Calculated properties

Tl$_2$CuNbS$_4$ in Fddd, neutral sulfur vacancy, sulfur-rich environment / DFT (r2SCAN) / energy of formation 3.41 eV
AgSb2Te4 in R-3m / r²SCAN+rVV10 / heat of formation -0.11 eV per atom
SrCu$_2$GeS$_4$ in P3$_2$21, (10$\bar{1}$1) surface plane / DFT (r2SCAN) (remark: on (10−11), nearest to S) / kinetic barrier to dissociation of surface-bound H$_2$ with the r2SCAN meta-GGA 1.53 eV / H$_2$ dissociation barrier starting from the gas-phase molecule at the r2SCAN level 1.412 eV / r²SCAN transition state energy for dissociative chemisorption of H$_2$ 1.41 eV
FeCo$_{14}$Ga in Cmmm / DFT (r2SCAN) / heat of formation -0.05 eV per atom
BeSO4 in I-4, (100) surface, atoms: as cut / band alignment in G0W0 (on r²SCAN's bands) / ionization energy (G0W0) 11.76 eV / electron affinity χ at the G_0W_0 level 0.58 eV
Y$_2$Cu$_2$Ag in Cmmm / r²SCAN+rVV10 / heat of formation -0.26 eV per atom
VSi2 in Cmcm / DFT (r2SCAN) / density 4.63 g/cm^3 / E$_{hull}$ (compound itself excluded from the hull) 185 meV per atom / cohesive energy 4.95 eV per atom / DOS at the Fermi level 0.22 per eV per atom [experimental value: VSi2 (hexagonal, P6222): density 4.5 g/cm³]
natisite-type Na$_2$TiGeO$_5$ / hybrid DFT (HSE06) / V/N 12.7 Å^3/atom [experimental value: volume 12.71 Å³/atom (diffraction)]